Simulation summary

Within MACE-MPA-0 (machine-learned potential), ReCoSi (P-62m) is found to have a lowest optical phonon at the zone centre (negative if imaginary) of 64.79 cm⁻¹.

Within TPSS, Co5Cu (P2/m) (+1.5% equibiaxial strain in (010)) is found to have a calculated band gap of 0.00 eV.

Hf2MoCd (P4/mmm) was studied in HSE12s, where its calculated band gap equals 0.00 eV.

Within PBEsol, Na2S2Sr (P-3m1) is found to have a mean electron mass of 0.27 electron masses.

O8Pd4Sr (R-3m) (-1.5% equibiaxial strain in (0001)) was studied in PBEsol, where its volume equals 14.6 Å³ per atom.

Within v2-sregTM, CoGaO6Sr (P312) is found to have a density of states within about 0.4 eV of the Fermi level of 0.553 states/eV per atom, a spin polarisation near the Fermi level of -98.29 % and a largest spin moment on one atom of 1.296 μB.

Sb4SnTe7 (P-3m1) was studied in LDA, where its volume equals 31.2 Å³ per atom.

Within PET-OMat-S (machine-learned potential), CuI4Li3 (Amm2) is found to have a volume of 31.6 Å³ per atom.

AuPd2Pt (P4/mmm) was studied in PET-OMat-S (machine-learned potential), where its bulk modulus equals 173 GPa.

Experiment gives unstrained C8H8OS2 (P-1) a volume of 10.56 Å³/atom (123 K, diffraction). Within r²SCAN+D3(BJ)-ATM, C8H8OS2 (P-1) (+1.5% biaxial strain in the (001) plane) is found to have a volume of 10.6 Å³ per atom.

Ag3BiInNi (P3m1) was studied in PBEsol, where its energy of formation equals 0.11 eV per atom.

When unstrained TeZn (P63mc) is measured, the volume is 27.59 Å³/atom (diffraction). Within CHGNet 0.3.0 (machine-learned potential), wurtzite TeZn (P6_3mc) (-0.8% equibiaxial strain in (10-10)) is found to have a volume of 29.5 Å³ per atom.

Cr2Mn (C2/m) (+3% equibiaxial strain in (010)) was studied in MEAM (force field), where its volume equals 12.5 Å³ per atom.

Within MEAM (force field), CoFe2Ni9 (P4/mmm) is found to have a lowest optical phonon at the zone centre (negative if imaginary) of 105.0 cm⁻¹.

Mn3Te8V (R-3m) was studied in PBEsol+DMFT, where its largest lasting moment of a d shell in the paramagnet equals 3.125 μB and its largest instantaneous moment of a d shell equals 3.352 μB.

RbSe4TaTl2 (I-42m) was studied in GAM, where its calculated band gap equals 2.25 eV.